Simulation summary

Formula & Symmetry & System & expt. & Method & Result \\
\hline
alpha-PbO2-type SnO2 & Pbcn & -3% biaxial strain in the (100) plane & unstrained SnO2 (P42/mnm): volume 11.97 Å³/atom (diffraction) & SCAN & atomic volume 11.6 Å3/atom \\
Ga$_3$AlNSb$_3$ & R3m, rhombohedral & - & - & GGA-PBEsol & formation energy 0.13 eV per atom \\
RuMo$_3$ & P2$_1$/m, monoclinic & at 12 GPa & RuMo3 (A15, Pm-3n) at ambient pressure: band gap 0 eV (a metal, no gap) & DFT-LDA & calculated bandgap 0.00 eV \\
Ti2CrCN2 & Fmm2 & at 4 GPa & - & HSE & atomic volume 9.2 Å3/atom \\